First-principles data

We ran r2SCAN meta-GGA on TlHgCa3 (Pmc21) and found that its volume is 31.0 Å³ per atom.
When K13Fe4O17 (P-1) is calculated with r2SCAN+U, the volume is 18.2 Å³ per atom.
When V2TaH2 (P-6m2) is calculated with r2SCAN meta-GGA, the volume is 10.0 Å³ per atom.
When AlFeCa2O5 (P1) is calculated with r2SCAN meta-GGA, the volume is 11.8 Å³ per atom.
When Cs7V2F11 (I4/mmm) is calculated with r2SCAN+U, the volume is 21.6 Å³ per atom.
We ran r2SCAN meta-GGA on double perovskite OsLa2NaO6 and found that its volume is 13.5 Å³ per atom. In experiments on it, the volume is 13.38 Å³/atom (294 K, diffraction).
We ran DFT (PBE) on GdAg2In (Fm-3m) and found that its volume is 22.0 Å³ per atom. Experimentally, it has a volume of 21.12 Å³/atom (diffraction).
We ran r2SCAN+U on NiMg3O4 (P2/c) and found that its volume is 9.2 Å³ per atom.
When Fe7O9F3 (P1) is calculated with r2SCAN+U, the volume is 10.9 Å³ per atom.
When WNa4O5 (I4/m) (ISPIN = 1) is calculated with r2SCAN meta-GGA, the volume is 12.2 Å³ per atom.
When FeF2 (C2/m) is calculated with r2SCAN+U, the volume is 12.9 Å³ per atom. Experiment gives FeF2 (P42/mnm) a volume of 12.17 Å³/atom (diffraction).
We ran r2SCAN+rVV10 on antifluorite Be2C and found that its volume is 6.7 Å³ per atom. As measured, Be2C (Fm-3m) has a volume of 6.77 Å³/atom (diffraction).
We ran DFT (PBE) on NaSiH3 (Pnma) and found that its volume is 12.7 Å³ per atom.
We ran r2SCAN meta-GGA on NbKF6 (P-31c) and found that its volume is 18.9 Å³ per atom. Measurements on NbKF6 (P-4c2) find a volume of 16.85 Å³/atom (diffraction).
We ran r2SCAN+rVV10 on Zr3N3TeF (Cmcm) and found that its volume is 16.0 Å³ per atom.
We ran r2SCAN meta-GGA on Tl2Ra2O5 (Cc) and found that its volume is 19.2 Å³ per atom.